Simulation summary

crystal	space group	measured	theory	spin moment per V atom [Bohr magnetons]
lacunar spinel V₄GaS₈	#216	V4GaS8 (rhombohedral lacunar spinel, R3m): ordered moment 0.22 μB (for V, 1.5 K, powder neutron diffraction)	AM05	0.09